Calculations on BaTi2O5 in Pnma (+1.6% uniaxial strain along [010], other dimensions held) with HSE yield a calculated min. direct gap of 4.639 eV.

Calculations on As₅SbS₄Te₅ in #156 with r2SCAN+D3(BJ) yield an E_f of -0.02 eV atom⁻¹.

Calculations on NaYO2 in P63/mmc (at 10 GPa) with LDA yield a mean atomic volume of 12.3 Å3/atom. In the lab, NaYO2 (C2/c) at ambient pressure shows a volume of 13.62 Å³/atom (diffraction).

Calculations on Al₂GeS in #122 with r²SCAN yield a calculated bandgap energy of 1.48 eV.